1. trigonal CsGeO6I (P312, #149): r²SCAN (remark: doubtful: two programs disagree under PBEsol) formation energy -1.24 eV per atom
2. tetragonal Ni3PtFe2Mn4 (P4mm, #99): PBEsol lattice constant a 2.855 Å, lattice constant c 13.99 Å, density 10.23 g/cm³, mean distance to the nearest neighbour 2.426 Å
3. monoclinic SnMgS3 (C2/c, #15): SCAN (remark: doubtful: it includes the strain energy of another functional's geometry) formation energy -0.88 eV per atom
4. HgMoF6 (P63/mmc): HSE06+BSE binding energy of the lowest direct exciton 0.314 eV, energy of the lowest bright exciton 0.473 eV
5. diamond cubic Si (Fd-3m, #227): Tersoff (force field) bulk modulus 98 GPa [expt.: bulk modulus = 100 GPa (cubic)]
6. SbTeSe4 (C2/c), +1.5% biaxial strain in the (001) plane: MS-PBEl density of states within about 0.4 eV of the Fermi level 0.372 states/eV per atom
7. CeCuPb (P63/mmc): TASK net magnetic moment 0.36 μB per atom
8. monoclinic Ni3Co5Fe2 (C2/m, #12): PBEsol volume 10.5 Å³ per atom
9. Fe2PtNi5 (Cmmm), +1.5% biaxial strain in the (001) plane, other dimensions held: WC net magnetic moment 1.21 μB per atom
10. trigonal TaTlCsCl6 (P3m1, #156), +3% biaxial strain in the (0001) plane, other dimensions held: PBEsol density of states within about 0.2 eV of the Fermi level 1.074 states/eV per atom, energy relative to the unstrained cell 5.422 meV/atom, mean in-plane stress, positive in tension 0.952 GPa
11. hexagonal InAg3AuNi (P-6m2, #187): LDA (remark: doubtful: it includes the strain energy of another functional's geometry) formation energy 0.05 eV per atom
12. rhombohedral PbSe (R3m, #160): revTPSS volume 34.7 Å³ per atom [expt.: PbSe (Fm-3m): volume = 28.67 Å³/atom (298 K, diffraction)]
13. trigonal Sn3Ta2Se10 (P-3m1, #164): LDA computed band gap 0.00 eV
14. trigonal Pt2VSe5Te (P3m1, #156): r2SCAN+rVV10 formation energy -0.50 eV per atom
15. Ca4H6BrCl (C2/m), +3% uniaxial strain along [010]: HSE06 computed smallest direct gap 2.766 eV, energy relative to the unstrained cell 2.441 meV/atom, uniaxial stress, positive in tension 1.856 GPa
16. orthorhombic Ni5V (Cmmm, #65), +1.5% uniaxial strain along [001]: MEAM (force field) (remark: doubtful: it relaxed to a cell whose proportions differ from the given one's by over 8%) energy relative to the unstrained cell 2.353 meV/atom, uniaxial stress, positive in tension 3.775 GPa
17. hexagonal In2Ca (P6_3/mmc, #194), +4.5% biaxial strain in the (11-20) plane: LAK density of states within about 0.2 eV of the Fermi level 0.142 states/eV per atom
18. orthorhombic CuFeZr3 (Fmmm, #69): PET-OMat-S (machine-learned potential) volume 18.7 Å³ per atom
19. monoclinic Al4Ga2N3P3 (Cm, #8), +2% biaxial strain in the (100) plane: AM05 computed band gap 0.29 eV
20. tetragonal AlYO2S (P4mm, #99), -3.6% biaxial strain in the (001) plane: PBEsol median energy of the optical transitions 7.730 eV, energy relative to the unstrained cell 40.41 meV/atom, mean in-plane stress, positive in tension -13.00 GPa
21. CoCu3Pt4 (P4/mmm), on the lattice of CoCu3Al4: N12 density of states within about 0.2 eV of the Fermi level 0.887 states/eV per atom, spin polarisation near the Fermi level -45.67 %, largest spin moment on one atom 1.854 μB
22. rhombohedral CdPb6STe6 (R3m, #160), +1% biaxial strain in the (0001) plane, other dimensions held: r²SCAN mean distance to the nearest neighbour 3.187 Å, shortest distance from Cd to its first shell of neighbours 3.103 Å, longest distance from Cd to its first shell of neighbours 3.110 Å
23. BaPb2Te3 (P-3m1), +1% biaxial strain in the (0001) plane: rMS-RPBEl hole mass (harmonic mean over directions) 0.377 m_e, energy relative to the unstrained cell 1.032 meV/atom, mean in-plane stress, positive in tension 0.468 GPa
24. tetragonal CuEuSH (P4/nmm, #129): PBEsol largest spin moment on one atom 6.575 μB